DFT results

Compound	Symmetry	System	Theory	Result	expt.
Sn2AuAg5	Pm, monoclinic	-	DFT-PBE	average volume per atom 19.6 Å³/atom	-
4H-silicon	-	-	GFN1-xTB (tight binding)	average volume per atom 22.0 Å³/atom	Si (Fd-3m): volume 20.02 Å³/atom (diffraction)
Zr2N	P42/mnm	-	DFT-PBEsol	ΔEf -1.41 eV/atom	-
ScVAlAs	Pm	+3.38% shear strain between [100] and [010]	DFT-PBEsol	calculated bandgap 0.00 eV	-